| Compound | Symmetry | System | Method | Remark | Result | measured |
|---|---|---|---|---|---|---|
| tetragonal FeLaMnSi$_{2}$ | I$\bar{4}$m2 | (100)-oriented surface, slab thickness = 7.9 Å | HSE06 | doubtful: it includes the strain energy of another functional's geometry | surface energy γ 1.79 J m-2 | - |
| monoclinic CuF$_{8}$Mg$_{2}$ | C2/m | - | AM05+U | - | net magnetization 0.09 μ_B/atom | - |
| trigonal Co$_{2}$NiPt$_{3}$ | P$\bar{3}$ | neutral antisite Co on the Ni sublattice, 36-atom cell, chemical potentials of the pure elements | SevenNet-l3i5 (machine-learned potential) | - | E$_{form}$ -0.08 eV | - |
| hexagonal C$_{2}$SiTi$_{6}$ | P$\bar{6}$ | - | WC | - | calculated E$_{g}$ 0.00 eV | - |
| hexagonal AsSc | P6$_{3}$/mmc | Sn dopant on a Sc site, site fraction 1/16 | GAM | - | mean density of states in a window of roughly ±0.4 eV centred on E$_{F}$ 0.267 states/eV per atom | - |
| AgPbAsS3 | P21/c | I substituting for S (3-fold site), 1 in 12 | SG4 | - | substitution energy E$_{sub}$ 0.38 eV | - |
| trigonal Mg$_{2}$Pd$_{2}$Sc | P$\bar{3}$m1 | (11$\bar{2}$0)-oriented surface, slab thickness = 9.0 Å | HSE06 | doubtful: it includes the strain energy of another functional's geometry | surface energy γ 1.08 J m-2 | - |
| cubic Nb$_{3}$Ti | Fm$\bar{3}$m | (110)-oriented surface, slab thickness = 9.2 Å | PBEsol | - | workfunction 4.59 eV | - |
| rhombohedral Sb$_{3}$SrZn$_{3}$ | R$\bar{3}$ | neutral antisite Zn on the Sb sublattice, 28-atom cell, chemical potentials of the pure elements | r2SCAN | doubtful | E$_{form}$ 1.19 eV | - |
| trigonal AlAs$_{2}$Ga$_{2}$P | P3m1 | neutral As vacancy (site 3 of 4), 48-atom host supercell | mTASK | doubtful | cell spin magnetic moment 1 μB | - |
| hexagonal CGaMnMo | P6$_{3}$mc | N dopant on a C site, site fraction 1/8 | HISS | - | cell spin magnetic moment 24.44 μB; highest spin magnetic moment among all atomic sites 3.740 μB | - |
| GaIn$_{2}$Sr$_{4}$ | - | (10$\bar{1}$1) slab, film thickness ~14 Å, plane indexed on the ordered lattice, La replacing the outermost Sr atoms | BEEF-vdW | - | mean density of states in a window of roughly ±0.2 eV centred on E$_{F}$ 0.928 states/eV per atom | - |
| rhombohedral CdIn$_{4}$MgO$_{8}$ | R3m | neutral antisite Mg on the In sublattice (6-fold site), 28-atom cell, chemical potentials of the pure elements | vdW-DF2 | doubtful: it includes the strain energy of another functional's geometry | E$_{form}$ -2.19 eV | - |
| monoclinic BN$_{2}$Zr$_{4}$ | P2$_{1}$/m | neutral N vacancy, 28-atom host supercell | HSE06 | - | mean density of states in a window of roughly ±0.4 eV centred on E$_{F}$ 0.333 states/eV per atom | - |
| Heusler NbCo2Al | Fm-3m | - | PBEsol | - | mean density of states in a window of roughly ±0.4 eV centred on E$_{F}$ 0.513 states/eV per atom; spin polarisation in the vicinity of the Fermi level 15.60 %; highest spin magnetic moment among all atomic sites 1.014 μB | ordered moment = 0.67 μB (for Co) |
| akimotoite (MgSiO3) | R-3 | Rh substituting for Mg, 1 in 14 | r2SCAN | doubtful: differences from other cells or methods may come from unequal k-meshes, smearings or other settings | highest spin magnetic moment among all atomic sites 0.777 μB | - |
| CdSn3Se4 | R-3m | (10-10) surface, 3.6 Å film | r2SCAN | - | electron affinity χ 4.33 eV | - |
| La2Pt3AgGe4 | P-4m2 | neutral Pt vacancy (4-fold site), 30-atom cell | HSE06 | - | mean density of states in a window of roughly ±0.4 eV centred on E$_{F}$ 0.332 states/eV per atom | - |
| triclinic C$_{2}$Hf$_{4}$MoN$_{4}$Nb | P1 | - | r2SCAN+SOC | doubtful: it includes the strain energy of another functional's geometry | formation enthalpy -1.25 eV per atom | - |
| orthorhombic Br$_{2}$OV | Immm | two-dimensional structure, 2L | HSE06+D3(BJ) | doubtful: this k-mesh is coarse for a metal | electron affinity χ 6.14 eV | - |
| tetragonal Al$_{6}$NbV | P4/mmm | neutral Al vacancy (next to 8 Al, 2 Nb and 2 V), 32-atom cell, chemical potentials of the pure elements | HSE06 | doubtful: it includes the strain energy of another functional's geometry | E$_{form}$ 3.19 eV | - |
| BaAu3Si | I4mm | Li substituting for Au (9-fold site), 1 in 15 | optB88-vdW | doubtful: it includes the strain energy of another functional's geometry | substitution energy E$_{sub}$ 0.24 eV | - |
| SmRhO3 | Pnma | (001) surface, 5.3 Å film | PBEsol | - | surface energy γ 1.35 J m-2 | - |
| tetragonal Al$_{4}$Au$_{3}$SnY$_{2}$ | P$\bar{4}$m2 | neutral Al vacancy (site 1 of 3), 40-atom host supercell | HSE06 | - | mean density of states in a window of roughly ±0.4 eV centred on E$_{F}$ 0.314 states/eV per atom | - |